Computed values

AlGaIr4Mn2 (P4/mmm) by GGA-PBEsol -> longitudinal sound speed in the polycrystalline material 5.108 km s⁻¹, shear sound speed (polycrystalline) 2.622 km s⁻¹, elastic Debye temperature θD 367.2 K
NiVO4 (Imma), -2.4% biaxial strain in the (001) plane by r²SCAN -> longest Ni–neighbour distance in the first coordination sphere 2.101 angstrom, strain along the (001) plane normal 1.614 %
Ba2O5Sc2 (P4/mmm) by HSE -> computed minimum direct band gap 2.986 eV, VRH shear modulus G 48.25 GPa, E_Hill 127.1 GPa, elastic tensor component C11 174.1 GPa, elastic tensor component C12 143.6 GPa, elastic tensor component C13 65.20 GPa
BeCdMg4S6 (P2/m) by SCAN0 -> computed minimum direct band gap 4.136 eV
AlTaW6 (P4/mmm) by r²SCAN -> unit cell dimension a 4.489 angstrom, lattice parameter c 6.369 angstrom, ρ_calc 16.96 g cm⁻³, average nearest-neighbour interatomic distance 2.749 angstrom
Al2Fe3Ge (P-3m1), at the lattice parameters of Fe3Al2Si by LDA -> magnetic moment 0.08 μB/atom
BO4W (I-4) by PET-OMat-S (machine-learned potential) (remark: doubtful: it relaxed to a cell whose proportions differ from the given one's by over 8%) -> compression modulus 20 GPa
I2SeSr2 (P-3m1), at the lattice parameters of Sr2TeI2 by DD-r²SCANH (remark: doubtful: the result may have an error that comes from the set-up or the analysis) -> median of the optical transition energies 8.461 eV
S2Se2SnV (Pm), +1.5% biaxial strain parallel to (100) by LDA -> cell volume per atom 20.7 A^3/atom
A-type Gd2O3, under biaxial strain of +1.5% in the (10-10) plane, other dimensions fixed by optB86b-vdW+U+SOC -> maximum atom-resolved spin moment 6.802 μB, magnitude of the largest atomic orbital magnetic moment 0.008 μB
BaRu2BiP (I4mm) by r²SCAN -> formation energy -0.63 eV/atom
Ba2BiLi2Sb (P-6m2), shear strain of +1.5% between the [0001] and [11-20] directions by HSE -> computed minimum direct band gap 1.316 eV, directionally averaged hole effective mass (harmonic mean) 0.215 m0, total energy per atom referenced to zero strain 0.603 meV/atom, shearing stress 0.384 GPa
Ag2Ba (P6/mmm) by SG4 -> elastic Debye temperature θD 169.7 K
AlCu4In (C2/m) by r²SCAN -> compression modulus 130 GPa
tetragonal FOY (P4/nmm) by PET-OMat-S (machine-learned potential) -> cell volume per atom 13.6 A^3/atom [measured: FOY (R-3m): volume = 13.10 Å³/atom (diffraction)]
Ge4MnNi3Sc2 (P-4m2), at the lattice parameters of Y2Ni3MnGe4 by GGA-PBEsol -> near-Fermi-level density of states (DOS, window half-width ≈ 0.2 eV) 0.621 states/eV per atom, spin polarization near EF 9.85 %, maximum atom-resolved spin moment 2.637 μB
GeMn6Zn (P-6m2) by r²SCAN -> magnetic moment 1.52 μB/atom
Zn2Ge2PAs3 (P1) by GGA-PBEsol -> cell volume per atom 21.8 A^3/atom
ClIZr (P-1) by SOGGA11-X -> computed band gap 2.49 eV
BiLaSbY (R3m) by HSE -> computed band gap 0.00 eV
ScSe3Si (R-3) by LDA (remark: doubtful: it includes the strain energy of another functional's geometry) -> formation energy -1.04 eV/atom
PdNi2Si2 (I4/mmm), at 6 GPa by GGA-PBEsol -> computed band gap 0.00 eV
InPd2Sr (R-3m) by r²SCAN -> ρ_calc 7.152 g cm⁻³, average nearest-neighbour interatomic distance 2.810 angstrom, unit cell dimension a 4.636 angstrom, lattice parameter c 15.54 angstrom, shortest Pd nearest-neighbor distance 2.721 angstrom
FO4RbSe (P-1) by GGA-PBEsol -> ρ_calc 3.375 g cm⁻³, average nearest-neighbour interatomic distance 1.763 angstrom, unit cell dimension a 5.620 angstrom, length of lattice vector b 6.032 angstrom, lattice parameter c 7.803 angstrom, average Se-site bond length (3 nearest neighbors) 1.636 angstrom
MoNiO3 (R-3) by HSE -> computed band gap 0.00 eV
CrNi3 (P6_3/mmc) by GGA-PBEsol (remark: not the ground state) -> ρ_calc 8.922 g cm⁻³, average nearest-neighbour interatomic distance 2.459 angstrom, unit cell dimension a 4.945 angstrom, lattice parameter c 4.009 angstrom, average Ni-site bond length (12 nearest neighbors) 2.466 angstrom
CdZnTe2 (R3m), -3% biaxial strain in the (0001) plane by optB88-vdW -> total energy per atom referenced to zero strain 13.79 meV/atom, average in-plane stress (tensile positive) -2.348 GPa
Hf3Se3Te5Zr (P3m1), P = 3 GPa by r²SCAN+D3(BJ) -> near-Fermi-level density of states (DOS, window half-width ≈ 0.4 eV) 0.212 states/eV per atom
Zr5SnSi2 (I4/mcm), on the lattice of Ti5SnSi2 by r²SCAN -> near-Fermi-level density of states (DOS, window half-width ≈ 0.4 eV) 0.699 states/eV per atom
Hg3SSe2 (P3m1), uniaxially strained by -2% along [0001] by GGA-PBEsol -> total energy per atom referenced to zero strain 2.141 meV/atom, uniaxial stress (tension positive) -1.208 GPa
Ag2PdSe (Cmcm) by HSE -> near-Fermi-level density of states (DOS, window half-width ≈ 0.2 eV) 0.101 states/eV per atom
B2CS (I-42d) by AM05 -> directionally averaged hole effective mass (harmonic mean) 0.333 m0